compound	space group	experimental value	theory	remark	bulk modulus [GPa]
Ga₃BIn	Pm3̄m, cubic	-	PBEsol	-	70
MnMg₇	Fm3̄m, cubic	-	PBE	not the ground state	38
MnZrSr₂O₆	P4/mmm, tetragonal	-	CHGNet 0.3.0 (machine-learned potential)	-	134
Fe₂NbZr	Amm2, orthorhombic	-	PET-OMat-S (machine-learned potential)	doubtful: it relaxed to a cell whose proportions differ from the given one's by over 8%	112
W2GeSiO8	Cmmm	-	MACE-MPA-0 (machine-learned potential)	-	208
MoTiN₂	P6₃/mmc, hexagonal	-	PET-OMAD-S (machine-learned potential)	-	300
indium(II) telluride	P6₃/mmc, hexagonal	InTe (I4/mcm): bulk modulus 28.7 GPa (high-pressure diffraction)	r²SCAN+rVV10+SOC	-	23
cubic niobium(III) nitride	-	bulk modulus 319 GPa (on a polycrystal)	PBE	-	307